## Fe13Co3 [P4/mmm, no. 123]
DFT (r2SCAN) results
saturation magnetisation μ_0M_s: 2.51 T
electron spin polarisation at εF: -48 %

## Li4Sc3NpTe8 [R-3m, no. 166]
r²SCAN+rVV10 results
saturation magnetisation μ_0M_s: 0.11 T

## CoRhAs2 [P2_1/m, no. 11]
DFT (r2SCAN) results
saturation magnetisation μ_0M_s: 0.14 T
electron spin polarisation at εF: 36 %

## Ba2LuRhO6 [Fm-3m]
DFT (r2SCAN) results
saturation magnetisation μ_0M_s: 0.17 T
electron spin polarisation at εF: -100 %

## VNiRuGa [F-43m, no. 216]
DFT (r2SCAN) results
saturation magnetisation μ_0M_s: 0.45 T
electron spin polarisation at εF: 95 %

## WFeIr2 [Pmmm, no. 47]
DFT (r2SCAN) results
saturation magnetisation μ_0M_s: 0.59 T
electron spin polarisation at εF: -25 %

## Bi3V16O32 [P1, no. 1]
r²SCAN+U results
saturation magnetisation μ_0M_s: 0.46 T

## Na2MnU2(C2O4)6·4H2O [P-1, no. 2]
r²SCAN+U results
saturation magnetisation μ_0M_s: 0.18 T

## hexagonal elpasolite Cs2NaCrF6
r²SCAN+U results
saturation magnetisation μ_0M_s: 0.21 T

## Ba2CePaN4 [P2/m, no. 10]
DFT (r2SCAN) results
saturation magnetisation μ_0M_s: 0.024 T
electron spin polarisation at εF: 40 %

## TiPdP [P-62m, no. 189]
DFT (r2SCAN) results
saturation magnetisation μ_0M_s: 0.17 T
electron spin polarisation at εF: 32 %

## UCoAs2 [P4/nmm, no. 129]
DFT (r2SCAN) results
saturation magnetisation μ_0M_s: 0.094 T
electron spin polarisation at εF: 49 %
experimental value: saturation moment per atom 0.45 μB

## Eu2AlH7 [C2/c, no. 15]
DFT (r2SCAN) results
saturation magnetisation μ_0M_s: 1.47 T

## Fe5Ga [Cmmm]
DFT (r2SCAN) results
saturation magnetisation μ_0M_s: 2.11 T
electron spin polarisation at εF: -34 %

## Mn3NiAs4 [P2/m]
DFT (r2SCAN) results
saturation magnetisation μ_0M_s: 0.87 T
electron spin polarisation at εF: -7 %

## FeCo2 [I4/mmm, no. 139]
DFT (r2SCAN) results
saturation magnetisation μ_0M_s: 2.20 T
electron spin polarisation at εF: -62 %

## Y2ScPd [P4/mmm, no. 123]
DFT (r2SCAN) results
saturation magnetisation μ_0M_s: 0.21 T
electron spin polarisation at εF: 25 %

## La2CuIn [Fm-3m, no. 225]
DFT (r2SCAN) results
saturation magnetisation μ_0M_s: 0.025 T
electron spin polarisation at εF: 27 %

## CeAcUS6 [P-31c, no. 163]
r²SCAN+rVV10 results
saturation magnetisation μ_0M_s: 0.045 T

## CeBi2Cu2O4S2 [I4/mmm, no. 139]
DFT (r2SCAN) results
saturation magnetisation μ_0M_s: 0.001 T
electron spin polarisation at εF: 68 %

## Pb2PuI6 [C2/m, no. 12]
r²SCAN+rVV10 results
saturation magnetisation μ_0M_s: 0.18 T
electron spin polarisation at εF: 59 %

## RbMnAuCl6 [C2, no. 5]
r²SCAN+U+rVV10 results
saturation magnetisation μ_0M_s: 0.22 T

## Ni3IrCu2 [Fddd, no. 70]
DFT (r2SCAN) results
saturation magnetisation μ_0M_s: 0.46 T
electron spin polarisation at εF: -55 %

## EuGaTeO6 [P312, no. 149]
DFT (r2SCAN) results
saturation magnetisation μ_0M_s: 0.61 T